Computed values

| Crystal | Symmetry | Case | Functional | Volume [Å³/atom] | expt. |
|---|---|---|---|---|---|
| FeCrO₄(OH) | P1̄ | - | r²SCAN+U | 11.7 | - |
| Ag₂MnTe₂ | Ibam | - | r²SCAN+rVV10 | 23.3 | - |
| potassium hexafluorotantalate(V) | F4̄3m | - | r²SCAN+rVV10 | 17.7 | - |
| EuHf(BO₃)₂ | R3̄ | - | r2SCAN | 12.1 | - |
| TiTaTc | I4mm | - | r2SCAN | 16.0 | - |
| RbMnVO4 | P63 | - | PBE | 18.5 | - |
| KLiMgCl4 | I-4 | - | r²SCAN+rVV10 | 26.6 | - |
| Pd₂GaBr₇ | P1̄ | - | r²SCAN+rVV10 | 29.8 | - |
| Eu₂LuBe₂Si₄ | Amm2 | - | r2SCAN | 18.7 | - |
| Y₃AgRh₂Te₄ | I4̄2d | - | r²SCAN+rVV10 | 23.2 | - |
| Na₂SrGeSe₄ | I4̄2m | - | r²SCAN+rVV10 | 27.0 | - |
| K2NiF4-type Rb₂MgF₄ | I4/mmm | - | PBE0 | 16.5 | - |
| CaTiSi₂O₆ | C2/c | - | r2SCAN | 11.4 | - |
| Th3P4-type Np3As4 | I-43d | - | PBE | 22.0 | - |
| TmCoIn₅ | P4/mmm | - | PBE | 22.4 | - |
| Mn2BrCl3 | P21 | - | r²SCAN+U | 23.8 | - |
| BaBi2O6 | P-31m | - | r²SCAN+rVV10 | 17.2 | - |
| Mn2ScSbO6 | P21/c | - | r²SCAN+rVV10 | 11.1 | - |
| KNaLaNbO₅ | P4/nmm | - | r2SCAN | 15.4 | volume = 15.55 Å³/atom (diffraction) |
| LuMgNi₄ | F4̄3m | - | PBEsol | 13.4 | - |
| Th₃Co₂Si₇ | Cmmm | - | r2SCAN | 17.9 | - |
| ordered Ta₀.₂Nb₀.₈B | Cmcm | - | PBE | 11.4 | - |
| Cd₂Sb₃Br | C2/c | - | r²SCAN+rVV10 | 32.1 | - |
| Cs3Pr2Te5 | Pmm2 | - | PBE | 45.3 | - |
| BaNi₂F₆ | Pnma | - | r²SCAN+U | 13.9 | - |
| Ca₃CoB | P4/nmm | - | r2SCAN | 26.5 | - |
| Zr2CuIn8 | P4/mmm | no spin | r2SCAN | 22.0 | - |
| chromous sulfide | Cmcm | - | r2SCAN | 16.1 | CrS (P63/mmc): volume = 14.81 Å³/atom (diffraction) |
| Re5Os3Pd4 | R3m | - | r2SCAN | 14.6 | - |
| Hf₂Ni₃Be₁₄ | R3̄m | - | r2SCAN | 9.8 | - |
| Li₂BaMg₂ | I4/mmm | - | PBE | 30.8 | - |
| Mn₂Ni₄CuAl | I4/mmm | - | r2SCAN | 11.8 | - |